When the (11-20) face of SrZn2P2 (#164) is calculated with HSE06, as a correction to r2SCAN+rVV10, the ionization energy I from DFT-HSE06 is 4.06 eV and the electron affinity (EA) from the HSE06 hybrid functional is 2.61 eV. As measured, SrZn2P2 (P-3m1) has an ionisation energy of 5 eV (powder, photoelectron yield spectroscopy).